First-principles data

Crystal	Space group	System	Functional	Result	experiment
monoclinic ordered NbAs0.25P0.75	#5	+1.5% (001) biaxial strain	DFT-HSE06	electronic density of states near the Fermi level (within about 0.2 eV) 0.085 states/eV per atom; strain energy 9.909 meV atom⁻¹; mean in-plane normal stress in the tension-positive convention 6.380 GPa	-
AlB2-type CrB2	P6/mmm	+0.75% biaxial strain in the (11-20) plane	DFT-HSE06	electronic density of states near the Fermi level (within about 0.2 eV) 0.173 states/eV per atom; spin polarization near E_F 5.24 %; maximum site-projected spin moment 2.499 μ_B; strain energy 1.492 meV atom⁻¹; mean in-plane normal stress in the tension-positive convention 4.264 GPa	CrB2 (P6/mmm): ordered moment = 0.5 μB (for Cr, in a cycloidal order, by neutron scattering, on a very thin sample)
tetragonal Hf2 Rh3 Sc1	#123	-	HISS	electronic density of states near the Fermi level (within about 0.2 eV) 0.497 states/eV per atom	-
orthorhombic ordered Ge0.5Si2.5C	#38	pressurized to 1.5 GPa	TPSS	electronic density of states near the Fermi level (within about 0.2 eV) 0.128 states/eV per atom	-
Sr2Zn2In2Al3Ga	C2	on the lattice of Sr2Zn2In2Cd3Ga	N12	electronic density of states near the Fermi level (within about 0.2 eV) 0.329 states/eV per atom	-
ScCuSn	P63mc	-	DFT-HSE06	electronic density of states near the Fermi level (within about 0.2 eV) 0.128 states/eV per atom	-
tetragonal Cr2 Pt3	#139	-	DFT-PBEsol	electronic density of states near the Fermi level (within about 0.2 eV) 0.995 states/eV per atom; spin polarization near E_F 6.18 %; Hill-averaged shear modulus G_H 143.2 GPa; Young's modulus E in the Hill approximation 367.3 GPa; C11 574.4 GPa; C12 84.87 GPa	-
rhombohedral Mg2 Ti3	#166	-	LDA (VWN)	electronic density of states near the Fermi level (within about 0.2 eV) 1.578 states/eV per atom; spin polarization near E_F 1.01 %; maximum site-projected spin moment 0.589 μ_B	-
Mo4Si2CN	P-3m1	on the lattice of Ti4Si2CN	DFT-PBEsol	electronic density of states near the Fermi level (within about 0.2 eV) 0.858 states/eV per atom	-
Cu2Ga3	P-3m1	on the lattice of Cu2Al3	PBEsol+D3(BJ)	electronic density of states near the Fermi level (within about 0.2 eV) 0.340 states/eV per atom	-
W3Mo3Pt2	P-4m2	-	SOGGA	electronic density of states near the Fermi level (within about 0.2 eV) 0.787 states/eV per atom	-
tetragonal Fe1 Zn2 Zr3	#123	-	DFT-r2SCAN	electronic density of states near the Fermi level (within about 0.2 eV) 0.597 states/eV per atom; spin polarization near E_F 8.67 %; maximum site-projected spin moment 1.771 μ_B	-
orthorhombic Ba2 O3 Sc1	#71	uniaxially strained by -0.75% along [001]	rev-vdW-DF2	electronic density of states near the Fermi level (within about 0.2 eV) 0.129 states/eV per atom; strain energy 0.448 meV atom⁻¹; σ (uniaxial, tension positive) -1.054 GPa	-
tetragonal Cu1 Ni1 Pd1 Si1	#119	at the lattice parameters of PdNiCuGa	DFT-HSE06	electronic density of states near the Fermi level (within about 0.2 eV) 0.297 states/eV per atom; spin polarization near E_F 2.42 %; maximum site-projected spin moment 0.494 μ_B	-
hcp elemental iron	#194	[0001], [1-100] shear strain component = +2.25%	DFT-PBEsol	electronic density of states near the Fermi level (within about 0.2 eV) 1.185 states/eV per atom; mean Fermi speed 3.749 10⁵ m/s; strain energy 2.920 meV atom⁻¹; τ 4.232 GPa	-
tetragonal C1 N2 Ti3	#139	-	DFT-PBEsol	electronic density of states near the Fermi level (within about 0.2 eV) 0.346 states/eV per atom; Hill-averaged shear modulus G_H 206.8 GPa; Young's modulus E in the Hill approximation 500.6 GPa; C11 554.9 GPa; C12 191.1 GPa; C13 130.4 GPa	-
trigonal S5 Sn2 Te1 W1	#156	-	DFT (LDA)	electronic density of states near the Fermi level (within about 0.2 eV) 0.170 states/eV per atom	-
hexagonal lanthanum aluminum germanide	#191	-	mBEEF	electronic density of states near the Fermi level (within about 0.2 eV) 0.331 states/eV per atom	-
cubic Ge1 O1 Sr3	#221	at the lattice parameters of Ca3GeO	DFT-PBEsol	electronic density of states near the Fermi level (within about 0.2 eV) 0.041 states/eV per atom	-
tetragonal Au1 Ni4 Sn3	#123	-	DFT-PBEsol	electronic density of states near the Fermi level (within about 0.2 eV) 0.446 states/eV per atom; Hill-averaged shear modulus G_H 29.12 GPa; Young's modulus E in the Hill approximation 81.90 GPa; C11 190.9 GPa; C12 114.3 GPa; C13 132.7 GPa	-
La2AgAuIn2Ga4	C2	-	DFT-r2SCAN	electronic density of states near the Fermi level (within about 0.2 eV) 0.289 states/eV per atom	-
Sc2AuZnSi2	P-6m2	on the lattice of La2AuZnSi2	HSEsol	electronic density of states near the Fermi level (within about 0.2 eV) 0.447 states/eV per atom	-
tetragonal As1 Ni5 Zr1	#123	at the lattice parameters of ZrPd5As	DFT-r2SCAN	electronic density of states near the Fermi level (within about 0.2 eV) 0.588 states/eV per atom	-
tetragonal Ga1 Ti1 Zr2	#123	at the lattice parameters of Zr2TiSn	DFT-PBEsol	electronic density of states near the Fermi level (within about 0.2 eV) 1.106 states/eV per atom; unscreened plasma energy averaged over polarisation directions 3.588 eV; ab-plane unscreened plasma frequency 3.811 eV; Drude plasma frequency for light polarized along c 3.092 eV; orientationally averaged ρλ figure of merit 12.38 10⁻¹⁶ Ω m²; resistivity–mean free path product in the basal plane 10.86 10⁻¹⁶ Ω m²	-
Mo3S2Se4	P-3m1	-	optB86b-vdW	electronic density of states near the Fermi level (within about 0.2 eV) 0.396 states/eV per atom	-
orthorhombic Mo1 Ti3	#65	-	DFT-r2SCAN	electronic density of states near the Fermi level (within about 0.2 eV) 1.377 states/eV per atom	-
tetragonal Si1 Ta1	#109	-	TM	electronic density of states near the Fermi level (within about 0.2 eV) 0.830 states/eV per atom; mean Fermi speed 2.422 10⁵ m/s	-
MgYScIn	F-43m	-	DFT-HSE06	electronic density of states near the Fermi level (within about 0.2 eV) 0.518 states/eV per atom; mean Fermi speed 4.111 10⁵ m/s; Hill-averaged shear modulus G_H 34.32 GPa; Young's modulus E in the Hill approximation 86.40 GPa; C11 76.48 GPa; C12 51.24 GPa	-
orthorhombic Ga1 Ni1 Ru1 Si1	#47	at the lattice parameters of RuNiGaAl	DFT-r2SCAN	electronic density of states near the Fermi level (within about 0.2 eV) 0.596 states/eV per atom; mean Fermi speed 3.695 10⁵ m/s; maximum site-projected spin moment 0.000 μ_B; unscreened plasma energy averaged over polarisation directions 5.101 eV; orientationally averaged ρλ figure of merit 9.177 10⁻¹⁶ Ω m²	-
tetragonal Cu4 Ni1 Rh2	#139	at the lattice parameters of Rh2NiZn4	DFT-PBEsol	electronic density of states near the Fermi level (within about 0.2 eV) 1.214 states/eV per atom; spin polarization near E_F -26.49 %; maximum site-projected spin moment 0.557 μ_B	-
trigonal Mo6 Ta2 Ti1	#162	-	HSE12s+SOC	electronic density of states near the Fermi level (within about 0.2 eV) 0.525 states/eV per atom	-
tetragonal Cu1 Ga1 Zn1	#129	at the lattice parameters of CuGaAl	DFT-r2SCAN	electronic density of states near the Fermi level (within about 0.2 eV) 0.320 states/eV per atom; unscreened plasma energy averaged over polarisation directions 8.776 eV; ab-plane unscreened plasma frequency 9.030 eV; Drude plasma frequency for light polarized along c 8.245 eV; orientationally averaged ρλ figure of merit 8.175 10⁻¹⁶ Ω m²; resistivity–mean free path product in the basal plane 7.716 10⁻¹⁶ Ω m²	-